Simulation summary

GaTaO4 (Cmmm) (+2% uniaxial strain along [010]) was studied in optB88-vdW, where its calculated energy gap equals 1.99 eV. In the lab, unstrained GaTaO4 (P2/c) shows a band gap of 4.61 eV (powder, diffuse reflectance).
Within DFT-PBEsol, orthorhombic Ge7C (Amm2) ((001)-plane biaxial strain: -0.8%) is found to have a DOS within ~0.2 eV of EF of 0.130 states/eV per atom, a strain energy of 1.059 meV atom⁻¹ and a mean in-plane stress (negative in compression) of -1.089 GPa.
Within DFT-r2SCAN, trigonal Sc3Zn2Ga (P-3m1) (ε_biax = +1.6% in the (0001) plane, all other strains zero) is found to have a DOS within ~0.2 eV of EF of 0.690 states/eV per atom, a strain energy of 6.263 meV atom⁻¹ and a mean in-plane stress (negative in compression) of 3.287 GPa.
Within mBEEF, tetragonal Sc2SbSe (P4/mmm) is found to have an atomic volume of 23.1 A^3/atom.